Calculated properties

According to GGA-PBEsol, W$_3$MoO$_{12}$ in I4mm ((100)-plane biaxial strain: +0.75%) has a calculated smallest direct gap of 0.338 eV.
According to GGA-PBEsol, tungsten trioxide in Pm-3m has a V/N of 14 Å3/atom. Measurements on WO3 (P21/c) find a volume of 13.24 Å³/atom (diffraction).